Simulation summary

compound, space group, case, expt., method, remark, result
Nb3 Ta1, "Fm3̄m, cubic", +1% biaxial strain in the (001) plane, -, PET-OMAD-S (machine-learned potential), -, "energy relative to the unstrained cell 1.493 meV/atom; mean in-plane stress, positive in tension 1.373 GPa"
Cu2 S4 W1, -, "two-dimensional crystal, +1% uniaxial strain in its plane, at right angles to a shortest lattice vector", -, PET-OMat-S (machine-learned potential), -, lowest optical phonon at the zone centre (negative if imaginary) 90.03 cm⁻¹
Zn6S5Se, P-4m2, +4.5% uniaxial strain along [110], -, PBEsol, -, lattice constant a 3.879 Å; lattice constant c 15.93 Å; density 4.384 g/cm³; mean distance to the nearest neighbour 2.343 Å; shortest distance from S to its first shell of neighbours 2.336 Å; longest distance from S to its first shell of neighbours 2.337 Å
rock-salt GaN, "Fm3̄m, cubic", -, "GaN (P63mc): band gap = 3.3 eV (0 K, direct)", PBE, -, calculated band gap 0.62 eV
CuScNF, P3m1, -, -, PET-MAD-S 1.6 (machine-learned potential), without LO-TO splitting, highest zone-center phonon frequency 618 cm⁻¹
Ag2InSn, P3m1, -, -, SevenNet-0 (machine-learned potential), without LO-TO splitting, highest zone-center phonon frequency 130 cm⁻¹
rock-salt KBr, "Fm3̄m, cubic", -, volume = 35.69 Å³/atom (diffraction), LDA, -, volume 32.1 Å³ per atom
Al1 Co1 Nb2 S2, "Pm, monoclinic", -, -, r²SCAN, -, density of states within about 0.2 eV of the Fermi level 0.344 states/eV per atom
Ag6 Lu1 Y1, "R3̄m, rhombohedral", -, -, PBE, -, density of states within about 0.2 eV of the Fermi level 0.557 states/eV per atom
Ir1 Pd1 Si4 Ti2, "Pm, monoclinic", +1.5% uniaxial strain along [010], -, PET-OMat-S (machine-learned potential), -, volume 14.7 Å³ per atom
O4 V1 Zr1, "Pmc2₁, orthorhombic", -, -, PBEsol, -, net magnetic moment 0.17 μB per atom
S3 Se1 V1 W1, "P3m1, trigonal", -, -, TPSS, doubtful: it includes the strain energy of another functional's geometry, formation energy -0.79 eV per atom